HfCuGa (P63/mmc) by r2SCAN+rVV10 => shear modulus 83 GPa, Young's modulus 209 GPa
D019 InTi3 (P6_3/mmc) by r²SCAN => shear modulus 49 GPa, Young's modulus 130 GPa
NbO5As (Cc) by r²SCAN => shear modulus 42 GPa, Young's modulus 101 GPa
FeCo6Al5 (P-3m1) by r²SCAN => shear modulus 110 GPa, Young's modulus 275 GPa
N-melilite (Y2Si3O3N4) by r²SCAN => shear modulus 102 GPa, Young's modulus 255 GPa
Mn2PbO6 (P-31m) by r²SCAN => shear modulus 90 GPa, Young's modulus 231 GPa
Heusler ScCu2In (Fm-3m) by PBEsol => shear modulus 52 GPa, Young's modulus 134 GPa
MgCaF4 (P2_1/c) by r²SCAN => shear modulus 21 GPa, Young's modulus 58 GPa
Cu2Al2Te3S (C2) by r²SCAN => shear modulus 29 GPa, Young's modulus 76 GPa
SnCoDy (Pnma) by r²SCAN => shear modulus 50 GPa, Young's modulus 124 GPa
Ti3Ni4Zn (R-3m) by r²SCAN => shear modulus 58 GPa, Young's modulus 155 GPa
HgPm4S2 (Cmcm) by r2SCAN+rVV10 => shear modulus 31 GPa, Young's modulus 82 GPa
WGe2 (I4/mmm) by r²SCAN => shear modulus 154 GPa, Young's modulus 365 GPa
Ga2Pt5Fe (Cmmm) by r²SCAN => shear modulus 79 GPa, Young's modulus 211 GPa
LiMgPO4 (Pnma) by r2SCAN+rVV10 => shear modulus 68 GPa, Young's modulus 166 GPa
Mo8ZnO10 (I4_1md) by r²SCAN => shear modulus 94 GPa, Young's modulus 248 GPa
SnZnMgO4 (Imma) by r²SCAN => shear modulus 75 GPa, Young's modulus 195 GPa
Zr4GaSe8 (F-43m) by r2SCAN+rVV10 => shear modulus 27 GPa, Young's modulus 69 GPa
Mg6SiO8 (Fm-3m) by r²SCAN => shear modulus 121 GPa, Young's modulus 289 GPa
HgSi8S (R3m) by r2SCAN+rVV10 => shear modulus 54 GPa, Young's modulus 136 GPa
Lu2BeO4 (Pnma) by r²SCAN => shear modulus 69 GPa, Young's modulus 177 GPa
Sn4Mn6ScGe2 (P6/mmm) by r²SCAN => shear modulus 57 GPa, Young's modulus 136 GPa
Sc5C (R-3m) by r²SCAN => shear modulus 38 GPa, Young's modulus 95 GPa
AlSiTe (R-3m) by r2SCAN+rVV10 => shear modulus 23 GPa, Young's modulus 55 GPa
YGeH (Cmcm) by r²SCAN => shear modulus 52 GPa, Young's modulus 130 GPa
AlNiCa2O5 (Ima2) by r²SCAN => shear modulus 67 GPa, Young's modulus 175 GPa
ThLaN2 (R-3m) by r²SCAN => shear modulus 80 GPa, Young's modulus 204 GPa
CsCl-type RuSi by r²SCAN => shear modulus 119 GPa, Young's modulus 313 GPa
Ruddlesden–Popper Zr2Sr3O7 (Cmc2_1) by r²SCAN => shear modulus 67 GPa, Young's modulus 173 GPa
NaCl-type LiH by r²SCAN => shear modulus 44 GPa, Young's modulus 95 GPa; vs expt.: shear modulus = 36 GPa (isotropic average of measured elastic constants), Young's modulus = 77.6 GPa (polycrystal, 298 K, 7Li isotope, ultrasound)
RhZr3 (I-42m), non-spin-polarized by r²SCAN => shear modulus 14.4 GPa, Young's modulus 41.5 GPa
ZnFe4 (I4/m) by r²SCAN => shear modulus 54 GPa, Young's modulus 145 GPa